Calculated properties

In the lab, AlN (F-43m) shows a highest zone-centre phonon of 646 cm⁻¹ (film, infrared spectroscopic ellipsometry). When aluminium nitride (space group F4̄3m) is calculated with PBE (remark: without LO-TO splitting), the top zone-centre optical mode is 635 cm^-1. When Pd₃Si (space group Pnma) is calculated with vdW-DF2, the mean atomic volume is 16 Å³ per atom.